Computed values

DFT-PBEsol run on D03 Fe3Si finished: DOS near EF (about ±0.4 eV) = 0.930 states/eV per atom, spin polarisation in the vicinity of the Fermi level = 20.68 %, maximum site-projected spin moment = 2.482 μB; vs lab value: ordered moment 1.35 μB (DO3 ordered, for Fe, polarized neutron diffraction)